First-principles data

Q: What does r2SCAN+U+rVV10 give for MnO4Pd [P21/c]?
A: The largest atom-resolved magnetic moment is 2.55 Bohr magnetons, the saturation magnetic polarisation J_s is 0.00 T and the energy advantage of parallel spin alignment over the best alternative arrangement is -6 meV per magnetic atom.

Task: estimate the r2SCAN+U+rVV10 result for BaFe2O4Sr [I-42m].
Answer: mean atomic volume 14.7 Å3/atom

Task: estimate the r2SCAN result for CuNbS4Tl2 [Fddd].
Answer: ε_elec from r2SCAN 6.76

Q: What does HSE06 give for MgN2Si [R-3m]?
A: The calculated minimum direct band gap is 6.82 eV, the density is 4.01 g/cm^3 and the formation energy with respect to competing phases is 272 meV atom⁻¹.
When MgN2Si (Pna21) is measured, the smallest direct gap is 6.35 eV (film, optical transmittance) and the density is 3140 kg/m³ (ceramic, 300 K).